{"formula": "In3GaN4", "sg": "Pm", "case": "Mg substituting for Ga, 1 in 4", "xc": "PET-OMat-S (machine-learned potential)", "energy of substitution [eV]": -0.05}
{"formula": "HgZnS2", "sg": "P3m1", "xc": "r2SCAN", "calculated maximum bandgap in the neighbourhood of the Fermi energy [eV]": 0.726, "calculated energy gap between occupied and unoccupied states [eV]": 0.726}
{"formula": "intermetallic FeCoNi", "sg": "P3m1", "xc": "r2SCAN", "magnetic moment [Bohr magnetons per atom]": 1.76, "experiment": "Fe0.333Co0.333Ni0.333 (alloy, Fm-3m): saturation moment per atom = 1.702 μB (5 K, SQUID magnetometry)"}
{"formula": "Ru2IrAg", "sg": "Pmmm", "case": "(110) surface, 4.5 Å film", "xc": "PET-OMAD-S (machine-learned potential)", "E_surf [J m⁻²]": 1.97}
{"formula": "B1 niobium monocarbide", "xc": "PBE", "mean atomic volume [Å3/atom]": 11.2, "experiment": "volume = 11.16 Å³/atom (diffraction)"}
{"formula": "InAlAsP", "sg": "Pmm2", "case": "Al_{As} (q = 0), relative to the pure elements, supercell of 32 atoms", "xc": "r2SCAN", "remark": "doubtful: it includes the strain energy of another functional's geometry", "formation enthalpy [eV]": 3.47}
{"formula": "delta-titanium hydride", "sg": "Fm-3m", "xc": "PBEsol", "DOS within ~0.2 eV of EF [states/eV per atom]": 0.578, "average Fermi velocity [10⁵ m/s]": 1.911}
{"formula": "intermetallic Fe4CoNi3Al8", "sg": "Pm-3m", "xc": "PET-OMat-S (machine-learned potential)", "Hill-averaged shear modulus GH [GPa]": 107.8, "Young's modulus (Voigt–Reuss–Hill average) [GPa]": 267.8, "maximum zone-centre vibrational frequency of the computational cell [cm^-1]": 400.5, "formation energy referenced to the Fm-3m phases of FeNiAl2 and FeCoAl2 [meV/atom]": -10.20, "ν_VRH": 0.243, "longitudinal sound speed in the polycrystalline material [km/s]": 7.296}